DFT results

Task: estimate the SCAN result for NaInSe₂ (R3̄m).
Answer: mean atomic volume 24 A^3/atom
When NaInSe2 (R-3m) is measured, the volume is 23.79 Å³/atom (diffraction).